DFT results

crystal; symmetry; system; functional; result; experimental value
monoclinic Bi3SbTe6; Cm; -; PBE+D3(BJ); "lattice parameter a 7.552 Å; b lattice parameter 4.360 Å; lattice constant c 20.21 Å"; -
α-Sb2Te3; -; chlorine substitutional on tellurium (ClTe) (6-fold site), 1/21 substitution; PBE+D3(BJ); "lattice parameter a 4.294 Å; lattice constant c 29.75 Å; doped-site bond distance d_avg, averaged over the 6 nearest neighbours 3.168 Å; ΔV/V (per-atom volumes) -0.371 %"; -
monoclinic GeSi3O8; C2; -; GGA-PBE; "lattice parameter a 7.205 Å; b lattice parameter 7.202 Å; lattice constant c 7.106 Å"; -
monoclinic Pt2Ni6GeSi7; Pm; aluminum substitutional on nickel (AlNi) (site 6 of 6), 8.33% Al-doped; GGA-PBE; "lattice parameter a 5.259 Å; b lattice parameter 3.517 Å; lattice constant c 11.71 Å; doped-site bond distance d_avg, averaged over the 10 nearest neighbours 2.618 Å; ΔV/V (per-atom volumes) 2.330 %"; -
anti-rutile Ti2N; -; -; GGA-PBEsol; "lattice parameter a 4.909 Å; lattice constant c 3.008 Å; ρ 5.028 g/cm3; average nearest-neighbour interatomic distance 2.061 Å; separation of the closest pair of atoms 2.061 Å"; a = 4.94, c = 3.03 Å (ε, tetragonal), density = 4.91 g/cm³ (X-ray density)
cubic Ba2NaOsO6; Fm-3m; rubidium substitutional on barium (RbBa), 1/8 substitution; GGA-PBE; "lattice parameter a 8.374 Å; doped-site bond distance d_avg, averaged over the 12 nearest neighbours 3.037 Å; ΔV/V (per-atom volumes) 0.617 %"; -
rhombohedral CoFe; R-3m; -; GGA-PBE; "lattice parameter a 2.538 Å; lattice constant c 12.26 Å; ρ 8.364 g/cm3; average nearest-neighbour interatomic distance 2.514 Å; separation of the closest pair of atoms 2.514 Å"; CoFe (wairauite, Pm-3m): density = 8.2 g/cm³
tetragonal GeSc2Te4; I-4m2; lead substitutional on scandium (PbSc) (site 2 of 2), 1/10 substitution; GGA-PBE; "lattice parameter a 5.959 Å; lattice constant c 11.87 Å; doped-site bond distance d_avg, averaged over the 6 nearest neighbours 3.181 Å; ΔV/V (per-atom volumes) 2.273 %"; -
tetragonal Rb2ClI; P4/mmm; -; r2SCAN meta-GGA; "lattice parameter a 4.191 Å; lattice constant c 8.394 Å; ρ 3.754 g/cm3; average nearest-neighbour interatomic distance 3.580 Å; separation of the closest pair of atoms 3.526 Å"; -
trigonal Sr6Mg11AlSb12; P31m; -; GGA-PBEsol; "lattice parameter a 8.156 Å; lattice constant c 15.38 Å"; -
Zr2NC; R-3m; -; GGA-PBEsol; "lattice parameter a 3.264 Å; lattice constant c 16.00 Å; ρ 7.036 g/cm3; average nearest-neighbour interatomic distance 2.305 Å; separation of the closest pair of atoms 2.302 Å"; -
K2Ag2SiGeO6; C2; -; GGA-PBEsol; "lattice parameter a 6.151 Å; b lattice parameter 11.13 Å; lattice constant c 5.187 Å"; -
4H-Ge; P63/mmc; -; GGA-PBE; "lattice parameter a 4.072 Å; lattice constant c 13.34 Å"; a = 3.99, c = 13.107 Å (4-layer polytype, powder X-ray diffraction refinement)
CdBe3SSe3; R3m; -; GGA-PBEsol; "lattice parameter a 7.496 Å; lattice constant c 9.247 Å"; -
rhombohedral Cd2SnGeO6; R3; -; GGA-PBEsol; "lattice parameter a 5.419 Å; lattice constant c 13.45 Å"; -
orthorhombic Ag3Cu3Sn2; Pmm2; indium substitutional on tin (InSn) (site 1 of 2), 12.5% In-doped; GGA-PBEsol; "lattice parameter a 4.476 Å; b lattice parameter 5.785 Å; lattice constant c 4.975 Å; doped-site bond distance d_avg, averaged over the 12 nearest neighbours 2.876 Å; ΔV/V (per-atom volumes) -0.214 %"; -